Measurements on unstrained GaSe (P63mc) find a volume of 24.41 Å³/atom (diffraction). Calculations on 4H-GaSe (biaxial ε∥ = -2.4%, (0001) plane) with r2SCAN+D3(BJ)-ATM yield a volume per atom of 23.9 Å^3/atom. With DFT (PBEsol), we obtain for CaLi9Co2 (P6/mmm) a volume per atom of 17.2 Å^3/atom. Calculations on N2SiZn (P3m1, No. 156) (biaxial ε∥ = +1%, (11-20) plane) with DFT (PBE) yield a volume per atom of 10.9 Å^3/atom. Calculations on AlGa3P4 (P-43m, No. 215) (biaxial ε∥ = -1.5%, (001) plane) with GFN1-xTB (tight binding) yield a volume per atom of 21.9 Å^3/atom. With DFT (PBE), we obtain for Sn2Si5Ge (P3m1) (+1% uniaxial strain along [11-20]) a volume per atom of 24.6 Å^3/atom. Experiment gives Pd (Fm-3m) a volume of 14.75 Å³/atom (diffraction). Calculations on bcc Pd with SevenNet-0 (machine-learned potential) yield a volume per atom of 15.6 Å^3/atom. Calculations on SbNbSe4 (Cmmm) with SevenNet-0 (machine-learned potential) yield a volume per atom of 27.9 Å^3/atom. With rev-vdW-DF2, we obtain for MoSe4V (P-6m2, No. 187) a volume per atom of 20.3 Å^3/atom.